- Pb3Hf2SnO9 (space group Pm): rSCAN V/N 14 A^3/atom
- CdSiN2 (space group R3m), +1% biaxial strain in the (0001) plane: hybrid DFT (HSE06) calculated direct band gap 0.556 eV
- AgMo (space group Cmmm): PW91+SOC near-Fermi-level density of states (DOS, window half-width ≈ 0.2 eV) 0.733 states/eV per atom, average vF 5.280 10⁵ m/s
- h-magnesium oxide (space group P6_3/mmc), -0.8% biaxial strain in the (11-20) plane: PET-OMat-S (machine-learned potential) softest optical mode frequency at q = 0 (negative if unstable) 284.6 cm-1
- Zn2SSe (space group Pmn2_1), +0.8% biaxial strain in the (010) plane: DFT (r2SCAN) unit-cell edge length a 3.932 Å, cell parameter along the b axis 6.722 Å, c-axis lattice parameter 6.454 Å, theoretical density 4.708 g/cc, ⟨dNN⟩ 2.368 Å, minimum first-shell distance around Zn 2.335 Å
- Ru4SiPd (space group P-6m2): DFT-PBE theoretical density 10.62 g/cc, ⟨dNN⟩ 2.521 Å, unit-cell edge length a 4.293 Å, c-axis lattice parameter 5.278 Å, average of the 11 shortest interatomic distances from the Pd site 2.683 Å
- WSSe, free-standing 2D crystal: DFT (r2SCAN) calculated direct band gap 1.777 eV
- α-cristobalite germanium dioxide, +1% uniaxial strain along [110], other dimensions held: DFT-PBEsol (remark: without LO-TO splitting) top zone-centre optical mode 909 cm-1 [measured: unstrained GeO2 (rutile, P42/mnm): highest zone-centre phonon = 870 cm⁻¹ (single crystal, nonpolarized backscattering Raman)]
- RbLi4La (space group P6/mmm), -3% uniaxial strain along [0001]: MACE-MPA-0 (machine-learned potential) E_strained − E_unstrained 1.336 meV atom⁻¹, axial stress under uniaxial loading (tensile positive) -0.377 GPa
- cubic barium stannate (space group Pm-3m), -1.5% uniaxial strain along [001]: revPBE electron band mass 0.14 m0 [measured: BaSnO3 (cubic perovskite, Pm-3m): electron mass = 0.36 m_e (film, 7.6e+20 carriers per cm³, degenerate n-type, raised by nonparabolicity)]
- Pt3ZrSi4 (space group Pm): WC near-Fermi-level density of states (DOS, window half-width ≈ 0.2 eV) 0.509 states/eV per atom
- B3N2P (space group Cm), +1.2% uniaxial strain along [010]: GFN1-xTB (tight binding) (remark: doubtful) electron band mass 1.98 m0
- Hg3Ca2Ge (space group R-3m), +3% uniaxial strain along [11-20]: PET-OMat-S (machine-learned potential) E_strained − E_unstrained 1.833 meV atom⁻¹, axial stress under uniaxial loading (tensile positive) 0.358 GPa
- δ-molybdenum mononitride (space group P6_3mc), -3% uniaxial strain along [0001]: DFT (r2SCAN) average Poisson strain 1.096 %
- ScInAg2O4 (space group P-3m1): MACE-MPA-0 (machine-learned potential) isotropic shear modulus μ (Hill approximation) 34.15 GPa, Young's modulus (Voigt–Reuss–Hill average) 92.62 GPa, C11 164.1 GPa, C12 59.60 GPa, C13 66.77 GPa, C33 282.2 GPa
- Ti3Hf2N5 (space group I4/mmm), +2.25% uniaxial strain along [100]: DFT-PBEsol V/N 10 A^3/atom